Computed values

| compound | space group | system | functional | remark | result | experimental value |
|---|---|---|---|---|---|---|
| CsNbO8P2 | C2/m | valence-band holes | r²SCAN with spin–orbit coupling | The holes are so heavy that they may hop rather than move in bands, which the calculation assumes | thermoelectric power at 900 K and a carrier density of 1e+18 cm⁻³ 829 μV K⁻¹; thermoelectric power at 900 K and a carrier density of 1e+19 cm⁻³ 630 μV K⁻¹; thermoelectric power at 900 K and a carrier density of 1e+20 cm⁻³ 432 μV K⁻¹; thermoelectric power at 900 K and a carrier density of 1e+21 cm⁻³ 237 μV K⁻¹ | - |
| MoO5V | Cm | at 300 K | r²SCAN+U | - | κ_lat (a axis) 5.5 W/mK; lattice thermal conductivity along the b axis 13 W/mK; LTC along the c-axis 5.1 W/mK | - |
| Ba4Sb2Se11Si | Cmc21 | - | r²SCAN+rVV10 | has imaginary modes; without LO-TO splitting | highest Γ-point phonon frequency 443 1/cm | - |
| wolframite-type MgO4W | - | - | r2SCAN meta-GGA | - | directionally averaged linear thermal expansion coefficient α_L at 100 K 2.7 10⁻⁶/K; directionally averaged linear thermal expansion coefficient α_L at 200 K 5.9 10⁻⁶/K; directionally averaged linear thermal expansion coefficient α_L at 300 K 7.5 10⁻⁶/K; directionally averaged linear thermal expansion coefficient α_L at 400 K 8.3 10⁻⁶/K; directionally averaged linear thermal expansion coefficient α_L at 500 K 8.8 10⁻⁶/K; directionally averaged linear thermal expansion coefficient α_L at 700 K 9.3 10⁻⁶/K | linear thermal expansion coefficient 8.26 10⁻⁶/K (along b, 303 to 873 K, high-temperature powder XRD) |
| BGeLiO4 | I-4 | valence-band holes | HSE06 with spin–orbit coupling | - | thermoelectric power at 300 K and a carrier density of 1e+18 cm⁻³ 825 μV K⁻¹; thermoelectric power at 300 K and a carrier density of 1e+19 cm⁻³ 627 μV K⁻¹; thermoelectric power at 300 K and a carrier density of 1e+20 cm⁻³ 429 μV K⁻¹; thermoelectric power at 300 K and a carrier density of 1e+21 cm⁻³ 234 μV K⁻¹ | - |
| GeS2 | I-42d | valence-band holes | PBEsol on HSE06 bands with spin–orbit coupling | The power factor isn't converged with the carriers' mesh of wavevectors | conductivity effective mass along a at 300 K 1.3 mₑ; m*_cond (∥ c, 300 K) 0.69 mₑ | - |
| BaO3Zr | R-3c | - | r2SCAN meta-GGA | - | phonon cutoff frequency 799 1/cm; first moment of the normalized phonon density of states 279 1/cm; Debye temperature from the first moment of the phonon density of states 536 K; largest gap in the vibrational density of states (VDOS) 148 1/cm; phonon zero-point energy E_ZP 51.9 meV per atom; gravimetric heat capacity at constant volume (298 K) 0.377 kJ/(kg K) | BaO3Zr (Pm-3m): Debye temperature 544 K (from elastic constants, ultrasonic pulse echo) |
| wurtzite BeSe | P63mc | at 600 K | r2SCAN meta-GGA | - | median MFP of heat-carrying phonons 56 nm; median v_g (heat carriers) 2.9 km s⁻¹; κ-weighted median phonon relaxation time 21 ps | - |
| K2S3Te | P21/c | - | r²SCAN+rVV10 | without LO-TO splitting | highest Γ-point phonon frequency 370 1/cm | highest zone-centre phonon 371 cm⁻¹ (far-infrared spectroscopy) |
| Cd4Se5Zn | R3m | at 300 K | r²SCAN+rVV10 | - | lattice thermal conductivity (k_L) 3.9 W/mK; k_L (no isotope scattering) 4.0 W/mK; lattice thermal conductivity at a grain size of 100 nm 2.3 W/mK; thermal diffusivity due to phonons 2.7 mm²/s; heat capacity at constant volume (C_v) 1.47 MJ/(m³ K); anharmonic phonon linewidth as a percentage of phonon frequency (weighted by heat capacity) 2.3 | - |
| As2Eu4O | I4/mmm | - | r²SCAN+rVV10 | - | root-mean-square displacement of Eu along one axis at 0 K 0.041 Å; root-mean-square displacement of As along one axis at 0 K 0.045 Å; root-mean-square displacement of O along one axis at 0 K 0.071 Å | - |
| Se4Ti5 | I4/m | - | r2SCAN meta-GGA | without LO-TO splitting | highest Γ-point phonon frequency 311 1/cm | - |